MnFe3 [P4/mmm], +1% biaxial strain in the (100) plane
functional: GGA-PBEsol
volume: 10.8 Å³/atom

TiNiGeSi [Pm], +1% uniaxial strain along [100]
functional: PET-OMat-S (machine-learned potential)
volume: 14.5 Å³/atom

CoNi3Si8 [Pmmm], at 15 GPa
functional: DFT-LDA
volume: 11.6 Å³/atom

ordered In0.875Ga0.125Te0.5Se0.5 [Pm], -1% uniaxial strain along [100]
functional: MACE-MPA-0+D3(BJ) (machine-learned potential)
volume: 31.8 Å³/atom

Ga3P2As [P3m1]
functional: DFT-LDA
volume: 20.5 Å³/atom

Ta2TiSi6 [C222], -3% uniaxial strain along [010]
functional: GGA-PBEsol
volume: 13.8 Å³/atom

WMo2S4Se2 [P3m1]
functional: GFN1-xTB (tight binding)
remark: doubtful: it relaxed to a cell whose proportions differ from the given one's by over 8%
volume: 17.9 Å³/atom

Gd4PrCo6Hg11 [Cmmm]
functional: PBE+U
volume: 21.2 Å³/atom

B3PAsSb [P3m1]
functional: PET-OMAD-S (machine-learned potential)
volume: 14.3 Å³/atom

gallium monoarsenide (GaAs)
functional: DFT-LDA
volume: 22.2 Å³/atom
measured: volume = 22.59 Å³/atom (diffraction)

InGa2Sb3 [R3]
functional: GGA-PBEsol
volume: 30.5 Å³/atom

Li2NiTiS4 [P2/m]
functional: GGA-PBE
remark: doubtful
volume: 16.0 Å³/atom

ScCu2InO4 [C2/m], +2% biaxial strain in the (010) plane
functional: GGA-PBEsol
volume: 13.5 Å³/atom

titanium(IV) oxide (TiO2) [P3121]
functional: PET-OMAD-S (machine-learned potential)
volume: 19.6 Å³/atom
measured: TiO2 (P42/mnm): volume = 10.40 Å³/atom (diffraction)

W2MoReSe8 [P3m1]
functional: PBE+D3(BJ)
volume: 19.6 Å³/atom

zinc-blende InP [F-43m], +1% biaxial strain in the (001) plane
functional: PBE+D3
volume: 26.4 Å³/atom
measured: unstrained InP (F-43m): volume = 25.27 Å³/atom (diffraction)